Crystal	Symmetry	System	Functional	Remark	Result	expt.
orthorhombic BaLaSi2	Cmcm, orthorhombic	(100) slab, 6.8 Å film	r²SCAN+rVV10	-	vacuum work function 3.13 eV	-
tetragonal Ca2Ir4ZnSi3	P-4m2, tetragonal	substitutional As impurity at the Si site (As_Si) (4-fold site), 1 in 9	LDA	doubtful: it includes the strain energy of another functional's geometry	substitution energy E_sub 0.75 eV	-
rhombohedral Al4ZrTi2O12	R-3, rhombohedral	-	rigid-ion Morse (force field)	-	volume per atom 9.7 A^3/atom	-
trigonal Hf2CrB6	P-31m, trigonal	substitutional Ta impurity at the Hf site (Ta_Hf), 1 in 6	HSE06	-	near-Fermi-level density of states (DOS, window half-width ≈ 0.4 eV) 0.134 states/eV per atom; spin polarization near EF 47.42 %; cell spin magnetic moment 7.795 μB; largest local magnetic moment (spin contribution) 2.807 μB	-
Au4GeBi2	P21/m	neutral Ge interstitial, 28-atom cell	vdW-DF3-opt1	-	near-Fermi-level density of states (DOS, window half-width ≈ 0.4 eV) 0.388 states/eV per atom	-
Mg3HgSe4	Cm	-	HSE06	-	volume per atom 27.1 A^3/atom	-
hexagonal Sc4GaC2Bi	P-6m2, hexagonal	(11-20) slab, 8.4 Å film	r²SCAN	-	mean distance to the closest neighbouring atom 2.338 Å; slab thickness d between the centres of the outermost atoms 6.978 Å; closest atom–atom distance 2.135 Å	-
wurtzite GaP	P63mc	-	HSE06	-	theoretical maximum gap around the Fermi energy 2.252 eV; theoretical energy of the lowest unoccupied state relative to the highest occupied state 2.252 eV	GaP (P63mc): band gap 2.19 eV (nanostructure, film, 10 K, photoluminescence excitation)